Calculated properties

We ran GGA-PBE on B19′ NiTi (with -1.5% equibiaxial strain applied parallel to (010)) and found that its lattice constant a is 2.883 Å, its lattice constant b is 4.086 Å and its lattice constant c is 4.849 Å. In the lab, NiTi (P21/m) shows a = 2.885, b = 4.12, c = 4.622 Å (powder, X-ray diffraction, on the paper's own axes).
We ran DFT-LDA on zirconium silicon sulfide (P4/nmm) and found that its lattice constant a is 3.492 Å, its lattice constant c is 7.981 Å, its density is 5.167 g/cm³, its mean distance to the nearest neighbour is 2.567 Å and its shortest distance between two atoms is 2.469 Å. In the lab, it shows a = 3.544 Å (tetragonal) and a density of 4.91 g/cm³ (tetragonal, directly measured density).
We ran GGA-PBEsol on Te incorporated on the Sb sublattice (next to 4 Ga) in Ga3Al3P4Sb2 (Pmm2) (1 out of 4) and found that its lattice constant a is 4.028 Å, its lattice constant b is 12.13 Å, its lattice constant c is 5.612 Å, its mean distance from the doped site to its 4 nearest neighbours is 2.711 Å and its change in volume per atom is 0.144 %.
When Ti incorporated on the Sc sublattice (site 1 of 2) in Sc3AlN4 (R-3m) (1 out of 12) is calculated with r²SCAN, the lattice constant a is 3.094 Å, the lattice constant c is 30.26 Å, the mean distance from the doped site to its 6 nearest neighbours is 2.144 Å and the change in volume per atom is -1.357 %.
We ran GGA-PBEsol on manganese monotelluride (P-3m1) and found that its lattice constant a is 3.987 Å and its lattice constant c is 6.241 Å.
We ran PBE+D3(BJ) on Nb substituting for W in WMoS2Se2 (P3m1) (1 in 4) and found that its lattice constant a is 3.238 Å, its lattice constant c is 12.32 Å, its mean distance from the doped site to its 6 nearest neighbours is 2.499 Å and its change in volume per atom is 0.447 %.
We ran GGA-PBEsol on Ti2WAl9 (P4/mmm) and found that its lattice constant a is 3.968 Å and its lattice constant c is 11.68 Å.
When C incorporated on the N sublattice in V3GeN (Cmcm) (1 out of 6) is calculated with r²SCAN, the lattice constant a is 3.035 Å, the lattice constant b is 10.02 Å, the lattice constant c is 7.731 Å, the mean distance from the doped site to its 6 nearest neighbours is 2.011 Å and the change in volume per atom is 0.198 %.
We ran r²SCAN on Al4HfZrC5 (R3m) and found that its lattice constant a is 3.328 Å and its lattice constant c is 40.89 Å.
We ran GGA-PBEsol on Hf incorporated on the Ta sublattice in TaNbCr4 (F-43m) (1 out of 4) and found that its lattice constant a is 6.879 Å, its mean distance from the doped site to its 16 nearest neighbours is 2.896 Å and its change in volume per atom is 0.793 %.
We ran GGA-PBEsol on In2AlNP2 (P3m1) and found that its lattice constant a is 3.841 Å and its lattice constant c is 9.514 Å.
When TaNbO5 (P1) is calculated with r²SCAN, the lattice constant a is 7.020 Å, the lattice constant b is 7.148 Å and the lattice constant c is 7.233 Å.
We ran GGA-PBEsol on Fe substituting for Ru in RuAl2 (I4/mmm) (under -0.5% of biaxial strain in the (001) plane, 1 in 9) and found that its lattice constant a is 3.111 Å, its lattice constant c is 8.429 Å, its mean distance from the doped site to its 14 nearest neighbours is 2.755 Å and its change in volume per atom is -0.392 %.
We ran GGA-PBE on TiVO4 (Cmmm) and found that its lattice constant a is 6.528 Å, its lattice constant b is 6.587 Å, its lattice constant c is 2.912 Å, its density is 4.319 g/cm³, its mean distance to the nearest neighbour is 1.940 Å and its shortest distance between two atoms is 1.933 Å.
When Ga incorporated on the Cu sublattice in CuZnSe2 (R3m) (1 out of 7) is calculated with GGA-PBE, the lattice constant a is 3.981 Å, the lattice constant c is 19.67 Å, the mean distance from the doped site to its 4 nearest neighbours is 2.477 Å and the change in volume per atom is 1.274 %.
We ran GGA-PBEsol on Zn incorporated on the Ga sublattice (site 1 of 4) in GaAlAsSb (P3m1) (1 out of 12) and found that its lattice constant a is 4.146 Å, its lattice constant c is 27.56 Å, its mean distance from the doped site to its 4 nearest neighbours is 2.534 Å and its change in volume per atom is -0.374 %.
When Y4As2S3 (P-6m2) is calculated with r²SCAN, the lattice constant a is 8.264 Å and the lattice constant c is 3.892 Å.
When ZrSnS4 (P2/m) is calculated with PBE+D3(BJ), the lattice constant a is 5.724 Å, the lattice constant b is 3.644 Å, the lattice constant c is 6.415 Å, the density is 4.199 g/cm³, the mean distance to the nearest neighbour is 2.558 Å and the β of the conventional cell is 91.99 °.
When Si3Se2O4 (C2) is calculated with GGA-PBE, the lattice constant a is 5.296 Å, the lattice constant b is 10.44 Å and the lattice constant c is 5.921 Å.
We ran DFT-LDA on In incorporated on the Cd sublattice in BaCdAsF (P4/nmm) (1 out of 8) and found that its lattice constant a is 4.391 Å, its lattice constant c is 9.072 Å, its mean distance from the doped site to its 8 nearest neighbours is 2.953 Å and its change in volume per atom is 0.756 %.
We ran r²SCAN on Nb incorporated on the vanadium sublattice (14-fold site) in T2-V5B2Si (x_Nb = 5%) and found that its lattice constant a is 5.797 Å, its lattice constant c is 10.74 Å, its mean distance from the doped site to its 14 nearest neighbours is 2.574 Å and its change in volume per atom is 1.702 %.
We ran GGA-PBE on Li incorporated on the Hg sublattice in cinnabar mercury(II) telluride (1 out of 12) and found that its lattice constant a is 4.687 Å, its lattice constant c is 10.29 Å, its mean distance from the doped site to its 2 nearest neighbours is 2.779 Å and its change in volume per atom is -3.592 %.
When InAlN2 (P3m1) is calculated with GGA-PBEsol, the lattice constant a is 3.304 Å and the lattice constant c is 5.442 Å.
We ran r²SCAN on B incorporated on the Si sublattice (site 2 of 2) in Ge5Si (P3m1) (1 out of 6) and found that its lattice constant a is 3.929 Å, its lattice constant c is 19.54 Å, its mean distance from the doped site to its 4 nearest neighbours is 2.150 Å and its change in volume per atom is -2.294 %.